DFT results

InGa2AlSe6 (No. 146) was studied in DFT (PBEsol), where its a-axis lattice constant equals 6.573 angstrom, its cell parameter along the c axis equals 17.68 angstrom, its mass per unit volume equals 5.685 g/cm^3, its average nearest-neighbor distance ⟨dNN⟩ equals 2.550 angstrom, its smallest first-neighbour distance of gallium equals 2.543 angstrom and its distance from Ga to its farthest first-shell neighbor equals 2.674 angstrom.

BaPbTeSe (No. 160) (+1% strain applied along the [0001] axis) was studied in DFT (PBE), where its a-axis lattice constant equals 4.683 angstrom, its cell parameter along the c axis equals 23.18 angstrom, its mass per unit volume equals 6.237 g/cm^3, its average nearest-neighbor distance ⟨dNN⟩ equals 3.255 angstrom, its smallest first-neighbour distance of lead equals 3.242 angstrom and its distance from Pb to its farthest first-shell neighbor equals 3.270 angstrom.

Nb5N6 (No. 193) (under biaxial strain of -3% in the (0001) plane) was studied in r2SCAN meta-GGA, where its a-axis lattice constant equals 5.053 angstrom, its cell parameter along the c axis equals 10.59 angstrom, its mass per unit volume equals 7.778 g/cm^3, its average nearest-neighbor distance ⟨dNN⟩ equals 2.127 angstrom, its smallest first-neighbour distance of nitrogen equals 2.117 angstrom and its distance from N to its farthest first-shell neighbor equals 2.171 angstrom. When unstrained Nb5N6 (P63/mcm) is measured, a = 5.193, c = 10.38 Å (diffraction).

Within DFT (PBEsol), NbMoCN (P3m1) (+2% uniaxial strain along [1-100]) is found to have an a-axis lattice constant of 2.944 angstrom, a cell parameter along the c axis of 5.729 angstrom, a mass per unit volume of 8.418 g/cm^3, an average nearest-neighbor distance ⟨dNN⟩ of 2.193 angstrom, a smallest first-neighbour distance of niobium of 2.216 angstrom and a distance from Nb to its farthest first-shell neighbor of 2.254 angstrom.

1T-TiSe2 was studied in PBE+D3(BJ), where its a-axis lattice constant equals 3.483 angstrom, its cell parameter along the c axis equals 5.862 angstrom, its mass per unit volume equals 5.551 g/cm^3 and its average nearest-neighbor distance ⟨dNN⟩ equals 2.541 angstrom. Experiment gives TiSe2 (P-3m1) a = 3.528, c = 6.003 Å and a density of 5.26 g/cm³ (hexagonal).

Sn2P (I41/amd) (+2.25% biaxial strain in the (001) plane) was studied in DFT (PBEsol), where its a-axis lattice constant equals 5.606 angstrom, its cell parameter along the c axis equals 8.933 angstrom, its mass per unit volume equals 6.350 g/cm^3, its average nearest-neighbor distance ⟨dNN⟩ equals 2.721 angstrom, its smallest first-neighbour distance of tin equals 2.721 angstrom and its distance from Sn to its farthest first-shell neighbor equals 3.072 angstrom.

Within PBE+U, EuOs4B4 (No. 86) is found to have an a-axis lattice constant of 7.626 angstrom and a cell parameter along the c axis of 4.017 angstrom.

K4V2O5 (No. 15) was studied in PBE+U, where its a-axis lattice constant equals 7.057 angstrom, its unit cell dimension b equals 17.59 angstrom, its cell parameter along the c axis equals 7.046 angstrom and its angle β between the conventional lattice vectors a and c equals 99.70 degrees.